Lattice constant a: calculated and measured

rhombohedral LaOF (R-3m)
- lab: 4.052 Å (powder X-ray diffraction)
- lab: 4.051 Å (β)
- lab: 4.051 Å (diffraction)
- lab: 4.06 Å
- calculated, DFT-PBEsol: 4.011 Å
- calculated, rVV10: 4.076 Å
- calculated, DFT-PBE: 4.062 Å
- calculated, DFT-r2SCAN: 4.049 Å

cubic ZrO
- lab: 4.62 Å (diffraction)
- calculated, DFT-PBEsol: 4.541 Å
- calculated, DFT-r2SCAN: 4.574 Å

A15 Cr3Ir
- lab: 4.668 Å (A15)
- lab: 4.685 Å (A15)
- calculated, DFT-PBE: 4.67 Å
- calculated, revPBE+D3: 4.606 Å
- calculated, rev-vdW-DF2: 4.635 Å
- calculated, optB88-vdW: 4.665 Å
- calculated, BLYP: 4.741 Å
- calculated, PBE0: 4.86 Å
- calculated, DFT-r2SCAN: 4.605 Å
- calculated, DFT (LDA): 4.557 Å

α-NaAlO2 (R-3m)
- lab: 2.868 Å (α-NaFeO2 type, high-pressure form, synthesised at 110 kbar and 900 C)
- calculated, DFT-r2SCAN: 2.863 Å
- calculated, DFT (LDA): 2.848 Å
- calculated, DFT-PBEsol: 2.873 Å
- calculated, DFT-PBE: 2.9 Å